Q: What does PBEsol give for Ca<sub>2</sub>NBr in R3m, rhombohedral?
A: The energy of formation is -1.53 eV/atom.

Task: estimate the r2SCAN result for ReAlB<sub>4</sub> in P6/mmm, hexagonal (remark: without LO-TO splitting).
Answer: top optical phonon 859 cm-1

Q: What does HSE06 give for gamma-MoC in P-6m2 (-1% biaxial strain in the (0001) plane)?
A: The volume is 10.0 Å³/atom.

Q: What does PBEsol give for ordered Hf<sub>0.5</sub>Ti<sub>1.5</sub>MoPt in I4mm, tetragonal ((110) in-plane biaxial strain of +1.2%)?
A: The lowest optical phonon at the zone centre (negative if imaginary) is 67.34 cm⁻¹.

Q: What does r2SCAN give for SrNiAgZn<sub>2</sub> in Cmcm, orthorhombic?
A: The volume is 19.7 Å³/atom.

Task: estimate the HSE06+D3 result for TeSe<sub>2</sub> in C2, monoclinic ([010] axis strained uniaxially by +0.8%).
Answer: longest distance from Se to its first shell of neighbours 2.560 Å

Task: estimate the r2SCAN result for BaSrAsI in R3m (-0.8% biaxial strain in the (11-20) plane).
Answer: lowest optical phonon at the zone centre (negative if imaginary) 56.97 cm⁻¹

Task: estimate the HSE06 result for HfZrCB in P4/mmm, tetragonal.
Answer: theoretical band gap 0.00 eV

Q: What does PBEsol+D3 give for ordered BaSe<sub>0.5</sub>Te<sub>0.5</sub> in P4/mmm, tetragonal?
A: The volume is 37.9 Å³/atom.

Q: What does r2SCAN+rVV10 give for Ni5GeAl in P4/mmm?
A: The density of states within about 0.2 eV of the Fermi level is 0.925 states/eV per atom.

Experiment gives HgS (P3221) a highest zone-centre phonon of 347.6 cm⁻¹ (cinnabar, powder, Raman spectroscopy).
Q: What does PBEsol+D3 give for α-HgS (remark: without LO-TO splitting)?
A: The top optical phonon is 313 cm-1.

Q: What does HSEsol give for InAl4Sb5 in I-4 (on the lattice of GaAl4Sb5)?
A: The theoretical band gap is 1.66 eV.

Q: What does HSE06 give for Nb2GaC in R3m?
A: The density of states within about 0.2 eV of the Fermi level is 0.331 states/eV per atom and the mean Fermi velocity is 5.718 10⁵ m/s.

Task: estimate the r2SCAN result for Mn<sub>2</sub>CoSn in F-43m, cubic (+2.4% [111] uniaxial strain, lateral dimensions fixed).
Answer: density of states within about 0.2 eV of the Fermi level 0.186 states/eV per atom, mean Fermi velocity 9.023 10⁵ m/s, spin polarisation near the Fermi level 79.00 %, largest spin moment on one atom 3.938 μB, energy relative to the unstrained cell 5.478 meV/atom and uniaxial stress, positive in tension 4.738 GPa

Q: What does PBEsol give for Al<sub>5</sub>InSbAs<sub>5</sub> in Cm, monoclinic?
A: The energy of formation is -0.11 eV/atom.

Experimentally, unstrained SiC (24-layer polytype, R3m) has a volume of 10.37 Å³/atom (diffraction).
Task: estimate the r2SCAN result for SiC in P42/mnm (-1.6% biaxial strain in the (001) plane).
Answer: volume 10.5 Å³/atom

Task: estimate the DD-RSH-CAM result for Ca<sub>2</sub>SnF<sub>8</sub> in C2/m, monoclinic.
Answer: theoretical smallest direct gap 11.41 eV

Q: What does r2SCAN+D3(BJ)-ATM give for CaMg2H6 in P4/mmm (+2.4% biaxial strain in the (110) plane)?
A: The static permittivity is 13.3.

Q: What does HSE06 give for TiWGeSi<sub>3</sub> in P4mm, tetragonal?
A: The density of states within about 0.2 eV of the Fermi level is 0.255 states/eV per atom.

Task: estimate the rSCAN result for CdYAuGa in F-43m (remark: doubtful).
Answer: density of states within about 0.2 eV of the Fermi level 0.336 states/eV per atom and mean Fermi velocity 8.603 10⁵ m/s

Task: estimate the r2SCAN result for RhNiCuSi in F-43m, cubic.
Answer: density 8.990 g/cm³, mean distance to the nearest neighbour 2.477 Å, lattice constant a 5.719 Å and mean distance from the Si site to its 8 nearest neighbours 2.477 Å

Q: What does r2SCAN give for AlPd<sub>2</sub> in I4/mmm, tetragonal (cell parameters taken from AlAu<sub>2</sub>)?
A: The mean distance to the nearest neighbour is 2.733 Å and the mean distance from the Pd site to its 14 nearest neighbours is 2.973 Å.

Q: What does PET-MAD-S 1.6 (machine-learned potential) give for ordered In<sub>0.5</sub>Ga<sub>0.5</sub>P<sub>0.25</sub>Sb<sub>0.75</sub> in Cm, monoclinic (3 GPa) (remark: without LO-TO splitting)?
A: The top optical phonon is 352 cm-1.

Task: estimate the PBEsol result for ordered FrRb<sub>0.5</sub>K<sub>1.5</sub>H<sub>3</sub> in Cm, monoclinic.
Answer: volume 25.9 Å³/atom

Q: What does r2SCAN+rVV10 give for ordered Sn<sub>0.2</sub>Ge<sub>0.8</sub> in Imma, orthorhombic ((100) in-plane biaxial strain of +2.4%)?
A: The density of states within about 0.2 eV of the Fermi level is 0.057 states/eV per atom, the energy relative to the unstrained cell is 11.87 meV/atom and the mean in-plane stress, positive in tension is 3.080 GPa.

Task: estimate the TASK result for ordered AgInSe<sub>0.5</sub>S<sub>1.5</sub> in C2, monoclinic.
Answer: theoretical band gap 1.49 eV

Q: What does r2SCAN+D3(BJ) give for ordered BaSe<sub>0.5</sub>S<sub>2.5</sub> in C2, monoclinic?
A: The hole mass (harmonic mean over directions) is 0.860 m_e.

Q: What does optB86b-vdW give for Zr<sub>3</sub>S<sub>3</sub>Se<sub>2</sub>Te in P3m1, trigonal?
A: The density of states within about 0.2 eV of the Fermi level is 0.211 states/eV per atom.

Task: estimate the DD-r2SCANH result for MgZn<sub>5</sub>S<sub>4</sub>Te<sub>2</sub> in Cm, monoclinic (cell parameters taken from CdZn<sub>5</sub>S<sub>4</sub>Te<sub>2</sub>).
Answer: theoretical smallest direct gap 2.443 eV

Q: What does PBEsol give for MgLi<sub>2</sub>SiTe<sub>4</sub> in I-42m, tetragonal?
A: The mean electron mass is 0.34 m_e.

Task: estimate the PBEsol result for Sc<sub>2</sub>RhZn in P4/mmm, tetragonal (remark: doubtful).
Answer: mean Fermi velocity 3.449 10⁵ m/s, Drude plasma energy (mean over directions) 4.960 eV and Drude plasma energy (in the basal plane) 4.955 eV

Task: estimate the LDA result for W3Te in Pm-3n.
Answer: density of states within about 0.2 eV of the Fermi level 0.653 states/eV per atom, shear modulus (Hill average) 77.01 GPa, Young's modulus (Hill average) 210.2 GPa, elastic constant C11 410.1 GPa, elastic constant C12 182.6 GPa and elastic constant C44 59.04 GPa